{"compound": "LuBiC3N6", "space_group": "R3", "method": "HSE", "remark": "doubtful", "harmonic mean of the directional hole effective masses [mₑ]": 2.407}
{"compound": "C12H36Cl12O6S6Tc3", "space_group": "P-1, No. 2", "method": "r²SCAN", "remark": "doubtful", "harmonic mean of the directional hole effective masses [mₑ]": 5.354}
{"compound": "YCoFeGe2", "space_group": "I-4m2", "method": "AM05", "formation energy per atom [eV/atom]": -0.62}
{"compound": "CClN", "space_group": "I4mm, No. 107", "method": "rVV10", "calculated electronic band gap [eV]": 5.10}
{"compound": "PdPtCo2", "space_group": "P4/mmm, No. 123", "system": "-0.5% uniaxial strain parallel to [001]", "method": "DFT-LDA", "net magnetic moment μ [μ_B/atom]": 1.08}
{"compound": "vanadium(II) selenide", "space_group": "Cmcm, No. 63", "method": "r²SCAN", "Debye temperature from elastic constants [K]": 371.9}
{"compound": "ZnLi2SiTe4", "space_group": "P1, No. 1", "method": "SG4", "remark": "doubtful: it includes the strain energy of another functional's geometry", "formation energy per atom [eV/atom]": -0.37}
{"compound": "CdCu2SiSe4", "space_group": "I-42m, No. 121", "method": "GGA-PBEsol", "formation energy per atom [eV/atom]": -0.37}
{"compound": "ordered Mg0.25Hg0.75S0.5Se0.5", "space_group": "R3m, No. 160", "system": "keeping the MgCd3S2Se2 lattice", "method": "SevenNet-l3i5 (machine-learned potential)", "C44 [GPa]": 11.74, "Poisson's ratio (Voigt–Reuss–Hill average)": 0.377, "aggregate compressional wave velocity VP [km/s]": 3.245, "transverse wave speed cT in a polycrystalline solid [km/s]": 1.443, "Debye temperature from elastic constants [K]": 161.1}
{"compound": "Zn3P2O8", "space_group": "P-1, No. 2", "method": "GGA-PBEsol", "harmonic mean of the directional hole effective masses [mₑ]": 1.729}
{"compound": "MnMg3O4", "space_group": "Cmmm, No. 65", "method": "HSE", "net magnetic moment μ [μ_B/atom]": 0.00}
{"compound": "hexaindium heptasulfide", "space_group": "P21/m, No. 11", "system": "-1.6% uniaxial strain parallel to [010]", "method": "GGA-PBEsol", "remark": "doubtful: the gap is so narrow that the bands may be crossed or inverted", "calculated electronic band gap [eV]": 0.09, "expt.": "unstrained In6S7 (P21/m): band gap 0.93 eV (optical band-edge spectroscopy)"}
{"compound": "MoNb8", "space_group": "I4/mmm, No. 139", "method": "PET-OMat-S (machine-learned potential)", "formation energy per atom [eV/atom]": -0.02}
{"compound": "cubic potassium niobium oxide", "method": "WC", "photon energy at which the absorption coefficient reaches 10 μm⁻¹ [eV]": 2.398, "reflectance (589 nm) [%]": 25.43, "n at 589 nm": 3.034, "extinction coefficient κ (λ = 589 nm)": 0.011, "n at 193 nm": 1.874, "extinction coefficient κ (λ = 193 nm)": 0.524, "expt.": "KNbO3 (Amm2): refractive index 2.33 (at 633 nm)"}
{"compound": "Mn2RuGa", "space_group": "P4/mmm", "system": "at 4 GPa", "method": "GGA-PBEsol", "average DOS within approximately ±0.4 eV of the Fermi level [states/eV per atom]": 0.730, "largest atomic spin magnetic moment [Bohr magnetons]": 2.763}
{"compound": "PtCoGeSi", "space_group": "P4mm", "system": "on the lattice of PtTiGeSi", "method": "rSCAN", "net magnetic moment μ [μ_B/atom]": 0.20}
{"compound": "tetrabromosilane", "space_group": "I-43m, No. 217", "method": "rev-vdW-DF2", "remark": "doubtful: two programs disagree under rev-vdW-DF2", "atomic volume [Å3/atom]": 39.1, "expt.": "SiBr4 (P21/c): volume 33.91 Å³/atom (147 K, diffraction)"}
{"compound": "Ni3CrS4", "space_group": "P-43m, No. 215", "method": "r²SCAN", "average DOS within approximately ±0.2 eV of the Fermi level [states/eV per atom]": 0.632, "spin polarization P close to the Fermi level [%]": -65.22, "polycrystalline shear modulus in the Voigt-Reuss-Hill approximation [GPa]": 25.19, "Young's modulus (Voigt–Reuss–Hill average) [GPa]": 66.28, "C11 [GPa]": 120.7, "C12 [GPa]": 29.47}
{"compound": "ordered WFe3Si0.5Ge1.5", "space_group": "I4mm, No. 107", "system": "(001) biaxial strain, ε = +2.4%", "method": "GGA-PBEsol", "atomic volume [Å3/atom]": 12.0}
{"compound": "Ru3CoNiAl5", "space_group": "P4mm", "system": "at 4 GPa", "method": "TM", "calculated electronic band gap [eV]": 0.00}
{"compound": "ZrSi2", "space_group": "P6422", "method": "r²SCAN", "C33 [GPa]": 365.2, "C44 [GPa]": 87.43, "Poisson's ratio (Voigt–Reuss–Hill average)": 0.193, "aggregate compressional wave velocity VP [km/s]": 7.494, "transverse wave speed cT in a polycrystalline solid [km/s]": 4.623, "Debye temperature from elastic constants [K]": 594.9, "expt.": "ZrSi2 (Cmcm): Poisson's ratio 0.22, Debye temperature 678 K"}
{"compound": "CuNi4Pt5", "space_group": "P4/mmm, No. 123", "method": "PBEsol+DMFT", "largest long-lived d-shell local moment in the paramagnetic state [Bohr magnetons]": 0.337, "highest instantaneous on-site magnetic moment of the d electrons [Bohr magnetons]": 1.063, "quasiparticle mass enhancement factor m*/mb": 1.544}
{"compound": "FeSn8", "space_group": "P-62m", "method": "GGA-PBEsol", "calculated electronic band gap [eV]": 0.00}
{"compound": "Sr5Bi2OSe", "space_group": "P4/mmm", "method": "r²SCAN", "C13 [GPa]": 21.06, "C33 [GPa]": 80.71, "C44 [GPa]": 23.32, "Poisson's ratio (Voigt–Reuss–Hill average)": 0.226, "aggregate compressional wave velocity VP [km/s]": 3.786, "transverse wave speed cT in a polycrystalline solid [km/s]": 2.253}